| Formula | Symmetry | System | Method | Remark | Result | measured |
|---|---|---|---|---|---|---|
| rhombohedral AuSbTe2 | R-3m | - | GGA-PBE | doubtful | average electron speed at the Fermi level 9.093 10⁵ m/s | - |
| tetragonal Y2InN3 | I4/mmm | - | RPBE | - | computed direct gap Eg,dir 0.892 eV | - |
| BaH2Cu3V2O10 | C2/m | +1% biaxial strain in the (010) plane | GGA-PBEsol | - | unit cell dimension a 10.29 Å; unit-cell parameter b 5.904 Å; length of lattice vector c 7.867 Å; crystal density 4.705 g/cc; mean distance to the closest neighbouring atom 1.631 Å; smallest first-neighbour distance of copper 1.894 Å | BaH2Cu3V2O10 (C2/m): a = 10.271, b = 5.911, c = 7.711 Å (on the paper's own axes); unstrained BaH2Cu3V2O10 (vesignieite, C2/c): density = 4.69 g/cm³ (X-ray density) |
| chalcopyrite CdSnAs2 | I-42d | - | r²SCAN | - | C44 35.11 GPa; νH 0.299; polycrystalline longitudinal elastic wave velocity vl 4.014 km/s; speed of sound (shear waves, polycrystal) 2.148 km/s; Debye temperature ΘD from the average sound velocity 234.1 K | transverse speed of sound = 2.06 km/s, Debye temperature = 234.4 K (T -> 0 K) |